DFT results

W3MoMn8 (P3m1)
functional: SCAN
volume: 11.9 Å³/atom

Pt5LiAg2 (I4/mmm), +1.5% biaxial strain in the (001) plane
functional: r²SCAN
volume: 15.4 Å³/atom

BeCd2SSe2 (Imm2, #44)
functional: GGA-PBEsol
volume: 22.9 Å³/atom

AuAg2S2 (I4/mmm, #139)
functional: vdW-DF
volume: 22.6 Å³/atom

Sc2Pd2Pb (P4/mbm, #127)
functional: HSE03
volume: 19.6 Å³/atom

Ba2BiTaO6 (C2/m), +3% biaxial strain in the (010) plane
functional: r²SCAN
volume: 16.4 Å³/atom

BaFeSbO6 (P312, #149), FM
functional: r²SCAN
volume: 14.6 Å³/atom

fcc Li
functional: r2SCAN+D3(BJ)
volume: 20.1 Å³/atom
observed: volume = 21.35 Å³/atom (diffraction)

CdGe4Se5 (I4/mmm)
functional: HSE06
volume: 22.4 Å³/atom

YCu2O4 (I41/a, #88), -1.5% equibiaxial strain in (001)
functional: GGA-PBEsol
volume: 10.5 Å³/atom

C2F6Hg2O6S2 (P-1, #2)
functional: LDA
volume: 13.5 Å³/atom
observed: volume = 15.53 Å³/atom (diffraction)

Nb11W (Immm, #71), at 10 GPa
functional: HSE06
volume: 16.8 Å³/atom

Mo2Sn3S6Se4 (P3m1, #156)
functional: r2SCAN+rVV10
volume: 22.2 Å³/atom

Pd6SbTe2 (I4mm, #107)
functional: HSE06
volume: 19.0 Å³/atom

Pb2Bi2Se5 (P-3m1)
functional: r2SCAN+rVV10
volume: 28.4 Å³/atom

Mg3Al3Si2TaO14 (P321, #150)
functional: r2SCAN-L
volume: 10.6 Å³/atom

Fe7Ni (Cmmm, #65), +3.6% equibiaxial strain in (001)
functional: GGA-PBEsol
volume: 11.3 Å³/atom

Mg2TiAl (P4/mmm, #123)
functional: GGA-PBEsol
volume: 18.1 Å³/atom

Ta2Ru3 (C2/m, #12)
functional: r²SCAN
volume: 15.4 Å³/atom

Sn2GeC5 (Imm2, #44)
functional: r²SCAN
volume: 13.8 Å³/atom

Cd2HgMg2S4Se (C2), C2 order with 56% unlike pairs
functional: r²SCAN
volume: 20.2 Å³/atom

MgAu2F12 (P-4m2, #115)
functional: rev-vdW-DF2
volume: 15.5 Å³/atom

Ti2ZrSe5Te (P3m1, #156)
functional: r2SCAN+rVV10
volume: 24.2 Å³/atom

ordered Sn0.375Ge0.4375Si0.1875 (Pm, #6)
functional: GGA-PBEsol
volume: 26.4 Å³/atom

Ga5InN6 (Pmm2, #25)
functional: GFN1-xTB (tight binding)
volume: 13.5 Å³/atom

Ba2LaIrO6 (C2/m)
functional: r²SCAN
volume: 15.8 Å³/atom

WCrO6 (P4/nmm)
functional: r²SCAN
volume: 14.0 Å³/atom

NaBaLaBr6 (P3, #143)
functional: AM05
volume: 30.5 Å³/atom

ordered WAl0.5In0.5S4 (Cm, #8)
functional: HSE06
volume: 20.2 Å³/atom

ordered In0.875Ga0.125Te0.375Se0.625 (P3m1, #156)
functional: r2SCAN+D3(BJ)
volume: 31.3 Å³/atom

Cd6S2Se3Te (Cm, #8), +0.8% equibiaxial strain in (001)
functional: LDA
volume: 27.6 Å³/atom

MgSc2Ir (P4/mmm)
functional: GGA-PBEsol
volume: 19.9 Å³/atom